Calculated properties

| crystal | symmetry | system | measured | functional | remark | result |
|---|---|---|---|---|---|---|
| monoclinic La₃LuO₆ | Cm | - | - | MACE-MPA-0 (machine-learned potential) | - | volume 15.8 Å^3/atom |
| rhombohedral MgSnN₂ | R3m | - | - | r2SCAN | without LO-TO splitting | highest-frequency Γ mode without LO–TO splitting 679 cm-1 |
| hexagonal Fe₂Si | P6₃/mmc | 6 GPa | - | MACE-MPA-0 (machine-learned potential) | - | volume 10.9 Å^3/atom |
| L10 TiAl | - | - | - | TPSS | - | N(E) within ~0.2 eV of EF 0.876 states/eV per atom; mean magnitude of the group velocity on the Fermi surface 3.775 10⁵ m/s |
| Ge3HfTi2O9 | P4/mmm | - | - | MACE-MPA-0 (machine-learned potential) | - | ΔHf -2.15 eV/atom |
| orthorhombic ordered Sc₀.₂₅In₀.₅Al₀.₂₅N | Fmmm | - | - | PET-OMat-S (machine-learned potential) | - | vt (polycrystal) 4.095 km/s; elastic-constant Debye temperature TD 597.7 K |
| pyrite-type ZnSe₂ | - | - | - | PBEsol | - | bulk modulus K 70 GPa |
| NbWS₂Se₂ | - | nanosheet, biaxial in-plane strain ε = +0.75% | - | PBEsol | doubtful | vacuum work function 5.37 eV |
| trigonal NaAuCl₂ | P3m1 | - | - | PBE | doubtful | hole eff. mass (directional harmonic avg.) 0.302 m_0 |
| trigonal ordered In₀.₅Ga₀.₅N | P3m1 | - | In0.5Ga0.5N (alloy, wurtzite, P63mc): band gap = 1.75 eV (film, 295 K, optical absorption) | HSE06 | - | calculated minimum vertical band gap 1.266 eV |
| BaSrZr2O6 | Fm-3m | +3.38% shear strain between [110] and [001] | - | HSE06@PBE | - | calculated Eg 4.99 eV |
| monoclinic ordered In₀.₃₇₅Ga₀.₃₇₅Al₀.₂₅N | Cm | - | - | r2SCAN | - | calculated minimum vertical band gap 1.115 eV |
| CoF2 | P42/mnm | - | - | PBE | - | net spin moment 0.00 μ_B/atom |
| rhombohedral InBP₂ | R3m | - | - | PBE | - | volume 18.5 Å^3/atom |
| trigonal NbMoN₂ | P-3m1 | - | - | PBE | - | volume 10.5 Å^3/atom |
| orthorhombic Ir₂NiCuAl₄ | Cmmm | - | - | PBEsol | - | unit-cell edge length a 5.917 Å; length of lattice vector b 11.80 Å; cell length c 2.956 Å; ρ_calc 9.889 g/cc; mean nearest-neighbor separation 2.531 Å; minimum distance from Al to its nearest neighbors 2.504 Å |
| body-centered cubic Mo | - | - | volume = 15.58 Å³/atom (diffraction) | EAM (force field) | - | volume 15.6 Å^3/atom |
| marcasite-type RuAs₂ | - | under biaxial strain of +2.4% in the (001) plane | - | MACE-MPA-0 (machine-learned potential) | - | strain-induced change in total energy 23.11 meV per atom; average in-plane stress (tensile positive) 8.435 GPa |
| tetragonal ScBN₂ | P4/mmm | - | - | PET-OMAD-S (machine-learned potential) | - | Hill shear modulus 166.5 GPa; Hill Young's modulus EH 403.5 GPa; elastic stiffness coefficient c11 541.7 GPa; elastic stiffness coefficient c12 20.49 GPa; elastic stiffness coefficient c13 140.1 GPa; elastic stiffness coefficient c33 414.0 GPa |
| trigonal ordered Ge₀.₂Si₀.₈C | P3m1 | - | - | r2SCAN | - | me* 0.37 m_0 |
| monoclinic Pb₃Zr₂TiO₉ | Pm | under biaxial strain of +1% in the (001) plane | - | SevenNet-0+D3(BJ) (machine-learned potential) | - | strain-induced change in total energy 1.523 meV per atom; average in-plane stress (tensile positive) 1.681 GPa |
| SnGe | P63/mmc | - | - | PBE | doubtful | mean magnitude of the group velocity on the Fermi surface 10.40 10⁵ m/s |
| rhombohedral ZnSiN₂ | R3m | +1.5% equibiaxial strain in (0001), other strain components zero | - | PBE | - | calculated minimum vertical band gap 0.436 eV |
| trigonal La₂YAlO₆ | P3m1 | - | - | r2SCAN | - | volume 13.8 Å^3/atom |
| anhydrite (CaSO₄) | Cmcm | +0.8% uniaxial strain parallel to [100] | - | LDA | - | calculated Eg 6.03 eV |
| SnTe | R-3m | - | SnTe (NaCl structure (B1), Fm-3m): formation enthalpy = -61.2 kJ/mol (298 K) | SCAN | doubtful: it includes the strain energy of another functional's geometry | ΔHf -0.19 eV/atom |
| LaNbO4 | P-4m2 | on the lattice of YNbO4 | unstrained LaNbO4 (monoclinic fergusonite, C2/c): band gap = 4.35 eV (powder, UV-vis diffuse reflectance) | HSE06 | - | calculated Eg 2.58 eV |
| tetragonal ordered Hf₀.₇₅Ti₀.₂₅S₂ | P-4m2 | cell parameters taken from Hf₃ZrS₈ | - | PBE | - | mean nearest-neighbor separation 2.517 Å; mean Ti-site bond distance (CN = 4) 2.482 Å |
| rutile-type WO₂ | - | - | - | revPBE | - | N(E) within ~0.2 eV of EF 0.315 states/eV per atom |
| orthorhombic CaRuO₃ | Imma | - | - | MACE-MPA-0 (machine-learned potential) | - | bulk modulus K 164 GPa |
| Ruddlesden–Popper Ba₃Sn₂O₇ | - | - | - | PBE | - | calculated minimum vertical band gap 2.027 eV |
| hexagonal RhCu | P-6m2 | - | - | PET-OMat-S (machine-learned potential) | - | volume 13.2 Å^3/atom |